DFT results

r²SCAN gives La4MgIn3 in I4/mmm, #139 a theoretical Eg of 0.00 eV.
r2SCAN+rVV10 predicts that La2RhSe in R-3m, #166 has a theoretical Eg of 0.00 eV.
HSE06 predicts that LaThVN4 in Cmcm, #63 has a theoretical Eg of 0.00 eV.
HSE06 gives LaIn3Te4 in R-3m, #166 a theoretical Eg of 0.00 eV.
HSE06 gives NH4H2PO3 in P21/c a theoretical Eg of 8.37 eV.
HSE06 predicts that Fr3KTe2 in P-4m2, #115 has a theoretical Eg of 2.09 eV.
HSE06 gives SrCoSbO5 in C2/c, #15 a theoretical Eg of 3.06 eV.
r²SCAN predicts that MoNi8Ir2 in P-1 has a theoretical Eg of 0.00 eV.
r2SCAN+U predicts that Cu2CoGaO4 in P-3m1 has a theoretical Eg of 1.46 eV.
GW (G0W0@r2SCAN) gives NASICON-type CaTi4(PO4)6 a theoretical Eg of 5.49 eV.
HSE06 predicts that CsCa(NO2)3 in R3, #146 has a theoretical Eg of 4.65 eV.
HSE06 gives Ag2SnTe3 in Cc, #9 a theoretical Eg of 0.41 eV. Experimentally, Ag2SnTe3 (phase not stated) has a band gap of 0.08 eV (electrical).
HSE06 gives MgHgZn2Se4 in I-42m, #121 a theoretical Eg of 1.98 eV.
r²SCAN gives ScNiRhGe3 in I4/mmm a theoretical Eg of 0.00 eV.
HSE06 gives C16H18Cu4I4N6 in P-1, #2 a theoretical Eg of 1.85 eV.
r²SCAN predicts that Co2ZnAl in Fm-3m, #225 has a theoretical Eg of 0.00 eV.
r2SCAN+rVV10 gives VHBrCl6 in P1, #1 a theoretical Eg of 0.71 eV.
HSE06 gives GaTi4Se8 in R-3m a theoretical Eg of 0.00 eV.
HSE06 gives Li3YPu2Te6 in C2/m, #12 a theoretical Eg of 1.57 eV.
HSE06 predicts that AgPbMn2Cl8 in P-1, #2 has a theoretical Eg of 0.00 eV.
HSE06 gives In2GeSe4 in C2/m, #12 a theoretical Eg of 0.55 eV.
r2SCAN+rVV10 predicts that C13H13ClN2OS in P-1 has a theoretical Eg of 2.75 eV.
HSE06 gives C4H6BF4LiO2 in P212121, #19 a theoretical Eg of 7.47 eV.
HSE06 gives Rb2FeCrSe4 in Fddd, #70 a theoretical Eg of 1.61 eV.
r²SCAN predicts that Y3Mg3Ir2Ag in P-62m has a theoretical Eg of 0.00 eV.
r²SCAN predicts that Sc6GeSe3S2 in C2/m, #12 has a theoretical Eg of 0.00 eV.
r²SCAN gives BiFeSe in P21/c, #14 a theoretical Eg of 0.00 eV.
HSE06 gives rock salt PrN in Fm-3m, #225 (remark: 4f levels left out) a theoretical Eg of 0.54 eV. Experimentally, PrN (Fm-3m) has a smallest direct gap of 1.03 eV (optical absorption edge).
HSE06 predicts that AgSeS in P2/m, #10 has a theoretical Eg of 0.00 eV.
r2SCAN+rVV10 predicts that HgAs2 in I4122, #98 has a theoretical Eg of 0.00 eV.
HSE06 gives Cs2RbCuF6 in Fm-3m, #225 a theoretical Eg of 4.33 eV.
HSE06 predicts that K2LiRuF6 in I4/mmm has a theoretical Eg of 2.63 eV.